When the (1 0 0) WGeSi surface (space group C2/m, No. 12) (8.0 Å thick film) is calculated with r2SCAN meta-GGA (remark: doubtful: it includes the strain energy of another functional's geometry), the specific surface energy is 2.03 J/m^2.
We ran PBE+D4 on MgCd2Zn3O6 (space group C2) (remark: doubtful: it includes the strain energy of another functional's geometry) and found that its formation energy is -1.48 eV per atom.
When MgZnCd2O4 (space group Cmc2_1, No. 36) is calculated with r²SCAN+rVV10 (remark: doubtful: it includes the strain energy of another functional's geometry), the mixing energy relative to MgZn3O4 and MgCd3O4 in the Cmc21 structure is 5.619 meV per atom.
When Al2B3As2P3 (space group Cm, No. 8) is calculated with DFT (PBEsol), the mixing energy relative to Al2B3P5 and Al2B3As5 in the Cm structure is 16.15 meV per atom.
When AlIn2Ga5As8 (space group I-4m2, No. 119) is calculated with DFT (PBEsol), the calculated density is 5.213 g/cm^3, the average nearest-neighbor distance is 2.482 Å, the unit-cell edge length a is 8.152 Å, the c-axis length is 11.55 Å, the average distance d_avg from Ga to the 4 nearest atoms is 2.467 Å and the average distance d_avg from Al to the 4 nearest atoms is 2.466 Å.
When 2H-GaSb is calculated with PET-OMat-S (machine-learned potential), the cell volume per atom is 30.0 Å3/atom.
We ran HSE06@PBE on a nanosheet of In2SeS (space group P-3m1, No. 164) (3-layer) (remark: doubtful) and found that its electron affinity χ is 4.64 eV.
When MgFeB4 (space group P6/mmm) is calculated with DFT (PBE), the unit-cell edge length a is 3.001 Å and the c-axis length is 6.619 Å.
When the (11-20) LaRu3SiSb surface (space group P-6m2, No. 187) (5.7 Å thick film) is calculated with DFT (PBEsol), the average DOS within approximately ±0.2 eV of the Fermi level is 1.120 states/eV per atom.
We ran DFT (PBEsol) on the (1 0 0) PdNi3 surface (space group Pmmn, No. 59) (6.2 Å thick film) and found that its magnetic moment is 0.61 μ_B/atom.
We ran DFT (PBE) on substitutional barium on the potassium site in KAu5 (space group P6/mmm, No. 191) (1 out of 6) and found that its unit-cell edge length a is 5.815 Å, its c-axis length is 4.543 Å, its doped-site bond distance d_avg, averaged over the 18 nearest neighbours is 3.583 Å and its change in average atomic volume is 0.504 %.
When Hf4C3N (space group R-3m, No. 166) is calculated with DFT (PBEsol), the cell volume per atom is 12.1 Å3/atom.
When a neutral Re vacancy (site 3 of 3) in Re7B3 (space group P63mc) (40-atom cell) is calculated with r2SCAN meta-GGA, the average DOS within approximately ±0.4 eV of the Fermi level is 0.498 states/eV per atom.
When substitutional mercury on the boron site in BAl3N4 (space group P-43m, No. 215) (1 out of 4) is calculated with PBE+D3(BJ) (remark: doubtful: the moment doesn't fit the electron count, so bands are partly filled on this k-mesh), the total spin moment per cell is 0.539 Bohr magnetons and the largest atomic spin magnetic moment is 0.044 Bohr magnetons.
We ran PBE+D3(BJ) on a neutral sulfur-site vacancy (site 2 of 4) in WMo3S8 (space group Pmm2, No. 25) (24 atoms per supercell, pure elements as reference) and found that its energy of formation is 3.36 eV.
When a nanosheet of SnGeSe2 (space group Pmc2_1, No. 26) (number of layers: 1) is calculated with DFT-LDA (remark: doubtful), the E_vac − E_VBM is 4.98 eV.
We ran HSE03 on orthorhombic LaScO3 (space group Pnma, No. 62) and found that its calculated largest energy gap near the Fermi level is 5.616 eV and its calculated energy of the lowest unoccupied state relative to the highest occupied state is 5.616 eV. In the lab, it shows a band gap of 6.0 eV (onset of optical conductivity).
When the (010) surface of Os2P2NCl (space group Pc) (11.2 Å film) is calculated with PET-OMAD-S (machine-learned potential), the specific surface energy is 0.44 J/m^2.
When SnGeC2 (space group P2_1/m, No. 11) is calculated with rev-vdW-DF2 (remark: doubtful: it includes the strain energy of another functional's geometry), the formation energy is 0.67 eV per atom.
We ran DFT (PBEsol) on substitutional indium on the tin site (4-fold site) in Sn3N4 (space group I4_1/amd, No. 141) (1 out of 12) (remark: doubtful: the run may have ended in a false, metastable or unconverged electronic or spin state) and found that its calculated largest energy gap near the Fermi level is 0.631 eV. In experiments on undoped Sn3N4 (γ, spinel, Fd-3m), the band gap is 1.55 eV.
When In substituting for Hf in a sheet of HfTiS2Se2 (25% In) is calculated with DFT (PBE), the average DOS within approximately ±0.4 eV of the Fermi level is 0.167 states/eV per atom.
We ran r²SCAN+rVV10 on substitutional cadmium on the indium site in HgInGaTe4 (space group I-4, No. 82) (1 out of 5) (remark: doubtful: it includes the strain energy of another functional's geometry) and found that its energy of substitution is 0.75 eV.
When a sheet of InGaTe2 is calculated with PET-MAD-S 1.6 (machine-learned potential), the average in-plane Young's modulus of the sheet is 48.68 N/m.
We ran r2SCAN meta-GGA on the (100) surface of MnP-type NiSi (space group Pnma) (5.1 Å film) and found that its calculated band gap E_g is 0.00 eV. Experiment gives bulk NiSi (Pnma) a band gap of 0 eV (metallic, no gap).
We ran DFT (PBEsol) on the (100) surface of HfNi2Si2 (space group I4/mmm) (7.4 Å film) and found that its average nearest-neighbor distance is 2.334 Å, its slab thickness d between the centres of the outermost atoms is 6.013 Å and its shortest interatomic distance is 2.210 Å.
We ran DFT (PBEsol) on Ga2NP (space group R3m) and found that its average DOS within approximately ±0.4 eV of the Fermi level is 0.078 states/eV per atom.
When a nanosheet of ZrSnS4 (space group P2/m, No. 10) (2-layer) is calculated with PBE+D3(BJ), the E_vac − E_VBM is 6.56 eV.
We ran r2SCAN meta-GGA on the (11-20) Ag2CuIn surface (space group P3m1, No. 156) (4.5 Å thick film) (remark: doubtful) and found that its average DOS within approximately ±0.2 eV of the Fermi level is 0.394 states/eV per atom.
We ran DFT-LDA on the (11-20) PtAu surface (space group P-6m2, No. 187) (4.2 Å thick film) and found that its electron work function is 5.28 eV.
We ran DFT (PBEsol) on Zr6CN5 (space group P2/m, No. 10) and found that its unit-cell edge length a is 5.607 Å, its b-axis lattice constant is 3.233 Å and its c-axis length is 7.908 Å.
We ran vdW-DF-cx on La3Sc (space group Imm2, No. 44) and found that its average DOS within approximately ±0.4 eV of the Fermi level is 1.702 states/eV per atom.
When the (11-20) surface of Mg3STe2 (space group P3m1) (6.5 Å film) is calculated with DFT (PBEsol), the E_vac − E_VBM is 5.66 eV.